Calculated properties

According to DD-RSH-CAM, CIn4Cl6O [R3m] (at 1 GPa) has a calculated energy gap of 3.58 eV.
At the LDA level, titanium tin platinum sulfide (TiSnPtS$_{6}$) [No. 146] (-1% isotropic strain within the (0001) plane) shows a calculated energy gap of 0.34 eV.
At the GW (G0W0@HSE06) level, CaS2C2O6F6 [R-3] shows a calculated energy gap of 10.66 eV.
According to GGA-PBEsol, Cd5Zn2Se3Te4 [R3m] has a calculated energy gap of 0.17 eV.
According to SCAN0, cadmium hafnium fluoride (CdHfF$_{6}$) [No. 148] has a calculated energy gap of 9.20 eV.
According to GGA-PBEsol, Na2MnSnTe4 [P-4] has a calculated energy gap of 0.43 eV.
At the TM level, FePdNi2N [P4/mmm] shows a calculated energy gap of 0.00 eV.
According to AM05, α-Li$_{3}$N (+1% isotropic strain within the (0001) plane) has a calculated energy gap of 1.03 eV. Experimentally, unstrained Li3N (hexagonal alpha-Li3N, P6/mmm) has a band gap of 2.18 eV (single crystal, optical measurement).
According to evGW0@r2SCAN, gamma-InSe [R3m] (+1.2% biaxial strain in the (10-10) plane) has a calculated energy gap of 1.45 eV. In experiments on unstrained InSe (rhombohedral, R3m), the band gap is 1.32 eV (indirect).
According to HSE06+D3(BJ), C$_{4}$H$_{4}$TlI$_{3}$N$_{2}$ [No. 2] (-1.5% uniaxial strain parallel to [010]) has a calculated energy gap of 2.89 eV.
At the HISS level, hafnium zirconium niobium nitride (Hf$_{2}$Zr$_{2}$NbN$_{5}$) [No. 166] shows a calculated energy gap of 0.00 eV.
According to r²SCAN, zirconium nickel silicide (ZrNi$_{2}$Si$_{2}$) [No. 139] (-1% isotropic strain within the (001) plane) has a calculated energy gap of 0.00 eV.
According to GW (G0W0@r2SCAN), ordered Sn$_{0.5}$Ge$_{0.5}$S$_{0.5}$Se$_{0.5}$ [No. 6] (sheared by +1.5% between the [100] and [001] axes) has a calculated energy gap of 0.69 eV.
At the HSE06 level, WCr$_{10}$ intermetallic [No. 12] (+1% isotropic strain within the (010) plane) shows a calculated energy gap of 0.00 eV.
According to HSE06, TaWIrNi$_{5}$ intermetallic [No. 38] has a calculated energy gap of 0.00 eV.
At the r2SCANh level, Ac$_{2}$SiI$_{2}$ [No. 164] shows a calculated energy gap of 0.92 eV.
According to vdW-DF-C09, ordered Ta$_{0.875}$Nb$_{0.125}$ [No. 12] has a calculated energy gap of 0.00 eV.
According to OFR2, K$_{4}$Cd$_{4}$As$_{2}$BiSb [No. 107] has a calculated energy gap of 0.25 eV.
According to HSE06, zinc nitride (ZnN$_{6}$) [No. 5] (under 6 GPa pressure) has a calculated energy gap of 3.88 eV.
At the rVV10 level, C9H5N [P-1] shows a calculated energy gap of 2.76 eV.
According to LDA, Zr3Se2Te4 [P-3m1] has a calculated energy gap of 0.00 eV.
At the sX-LDA level, Ag2ZnSiS2Te2 [Fmm2] shows a calculated energy gap of 0.30 eV.
At the HSE06 level, TiNi$_{2}$Al intermetallic [No. 123] shows a calculated energy gap of 0.00 eV. Measurements on TiNi2Al (Heusler, Fm-3m) find a band gap of 0 eV (a metal, no gap).
According to HSE03, platinum zinc germanide (Pt$_{2}$ZnGe$_{2}$) [No. 164] (under 8 GPa pressure) has a calculated energy gap of 0.00 eV.